First-principles data

Task: estimate the PBEsol result for ordered In₀.₈₇₅Al₀.₁₂₅P (Amm2).
Answer: hole mass (harmonic mean over directions) 0.159 m_e, shear modulus (Hill average) 33.74 GPa, Young's modulus (Hill average) 87.09 GPa, Poisson's ratio (Hill average) 0.291 and Vickers hardness (empirical estimate) 5.095 GPa

Q: What does PBEsol+DMFT give for FeCo₃Pt (P2₁/m)?
A: The largest lasting moment of a d shell in the paramagnet is 2.399 μB and the largest instantaneous moment of a d shell is 2.703 μB.

Q: What does SevenNet-l3i5 (machine-learned potential) give for SrAuGa (Pnma)?
A: The shear modulus (Hill average) is 13.07 GPa, the Young's modulus (Hill average) is 35.87 GPa, the Poisson's ratio (Hill average) is 0.372, the longitudinal speed of sound in a polycrystal is 2.832 km/s, the transverse speed of sound in a polycrystal is 1.279 km/s and the elastic Debye temperature is 147.8 K.

Task: estimate the r2SCAN result for Hf2RhCu3Al2 (P3m1).
Answer: density of states within about 0.2 eV of the Fermi level 0.459 states/eV per atom

Q: What does r2SCAN give for Cu₂SrSnSe₄ (I-42m) (at 4 GPa)?
A: The lattice constant a is 6.748 Å, the lattice constant c is 8.068 Å, the density is 5.869 g/cm³, the mean distance to the nearest neighbour is 2.556 Å, the shortest distance from Se to its first shell of neighbours is 2.475 Å and the longest distance from Se to its first shell of neighbours is 2.510 Å.

Task: estimate the PBEsol result for Pd₂Sn (Cmc2₁).
Answer: formation energy -0.5 eV/atom

Task: estimate the HSEsol result for Co₃NiAl₂ (Cm) (+1.6% biaxial strain in the (100) plane).
Answer: calculated band gap 0.0 eV

Task: estimate the PBEsol result for Cs₂CaClI₃ (Immm).
Answer: formation energy -1.9 eV/atom

Q: What does r2SCAN give for Sn₅C₄O (Immm) (-3% biaxial strain in the (001) plane)?
A: The lattice constant a is 3.319 Å, the lattice constant b is 4.566 Å, the lattice constant c is 17.60 Å, the density is 8.187 g/cm³, the mean distance to the nearest neighbour is 2.290 Å and the shortest distance from C to its first shell of neighbours is 2.283 Å.

Q: What does r²SCAN+D3(BJ)-ATM give for vacancy-ordered double perovskite Rb₂PtCl₆ (+1% biaxial strain in the (001) plane)?
A: The static dielectric constant is 6.

Task: estimate the evGW@r²SCAN result for Mg4SSe2Te (Ama2).
Answer: calculated band gap 3.7 eV

As measured, ZrPtSi (Pnma) has a volume of 16.17 Å³/atom (295 K, diffraction).
Task: estimate the PBEsol result for ZrPtSi (P63mc).
Answer: volume 17 Å³/atom

Q: What does PBEsol give for Sr₂Al₂O₅ (P4/mmm)?
A: The formation energy is -3.0 eV/atom.

Q: What does AM05 give for La2BiAs (P4/mmm) (at 1 GPa)?
A: The density of states within about 0.2 eV of the Fermi level is 0.122 states/eV per atom.

Q: What does r²SCAN-L give for ordered Ga₀.₂₅Al₀.₇₅As₀.₂₅Sb₀.₇₅ (P3m1) (-1% biaxial strain in the (10-10) plane) (remark: doubtful: the k-mesh, or the interpolation on it, may be too coarse)?
A: The density of states within about 0.2 eV of the Fermi level is 0.025 states/eV per atom.

Task: estimate the PET-MAD-S 1.6+D3(BJ) (machine-learned potential) result for CHN₅O₃ (Cc) (-2.4% uniaxial strain along [001], other dimensions held).
Answer: energy relative to the unstrained cell 0.589 meV/atom and uniaxial stress, positive in tension -0.727 GPa

Q: What does PBEsol give for GdPd₂Ga₃ (P6/mmm) (remark: without LO-TO splitting)?
A: The highest zone-center phonon frequency is 273 cm-1.

Q: What does PBEsol give for Ca₂PI (P3m1)?
A: The mean electron effective mass is 0.74 m_e.

Task: estimate the r2SCAN result for ordered AgAl₀.₅Ga₀.₅S₀.₅Te₁.₅ (P1).
Answer: volume 28 Å³/atom

Task: estimate the SevenNet-l3i5 (machine-learned potential) result for MnCoP (P-62m).
Answer: bulk modulus 128 GPa

Q: What does r2SCAN give for ordered CuIn₀.₅Ga₀.₅S₂ (I-42m) (at 1.5 GPa)?
A: The volume is 19 Å³/atom.

Q: What does rVV10 give for YTaS4 (P2/m)?
A: The shear modulus (Hill average) is 24.23 GPa, the Young's modulus (Hill average) is 59.87 GPa and the Poisson's ratio (Hill average) is 0.235.

Task: estimate the HISS result for UHg₂ (P6/mmm) (remark: doubtful; without LO-TO splitting).
Answer: highest zone-center phonon frequency 117 cm-1

Task: estimate the SevenNet-0 (machine-learned potential) result for Sn₃SeSTe (C2/c).
Answer: formation energy -0.4 eV/atom